When trigonal TiSiC2 [P3m1] (uniaxial strain ∥ [0001]: -2%) is calculated with HSE06, the volume is 11.4 Å³ per atom.
We ran r2SCAN on alpha-V2O5 [Pmmn] (+4.5% uniaxial strain along [010]) and found that its volume is 12.6 Å³ per atom. In the lab, unstrained V2O5 (Pmmn) shows a volume of 12.80 Å³/atom (292 K, diffraction).
We ran r2SCAN on orthorhombic V7Al [Cmmm] and found that its volume is 13.5 Å³ per atom.
When SiSn [Imm2] (-4.5% uniaxial strain along [001]) is calculated with SCAN+rVV10, the volume is 27.7 Å³ per atom.
We ran WC on hexagonal YTlSSe [P-6m2] (uniaxial strain ∥ [0001]: -2.4%) and found that its volume is 26.0 Å³ per atom.
We ran LDA on diamond (carbon) and found that its volume is 5.5 Å³ per atom. Measurements on it find a volume of 5.67 Å³/atom (293 K, diffraction).
We ran HSE06 on monoclinic SiGe2 [Cm] and found that its volume is 21.9 Å³ per atom.
When rhombohedral Mg2Zn3Al [R-3m] (-0.8% (0001) biaxial strain) is calculated with r2SCAN, the volume is 16.5 Å³ per atom.
When TaSnSe2 [P-6m2] is calculated with MACE-MPA-0 (machine-learned potential), the volume is 24.1 Å³ per atom.
We ran PET-MAD-S 1.6 (machine-learned potential) on triclinic ZnGa2STe2Se [P1] and found that its volume is 26.7 Å³ per atom.
When rhombohedral Ag3AuSe2 [R32] is calculated with PBEsol, the volume is 24.6 Å³ per atom. As measured, Ag3AuSe2 (I4132) has a volume of 20.52 Å³/atom (diffraction).
We ran r2SCAN on K2Li3I5 [C2/m] and found that its volume is 34.9 Å³ per atom.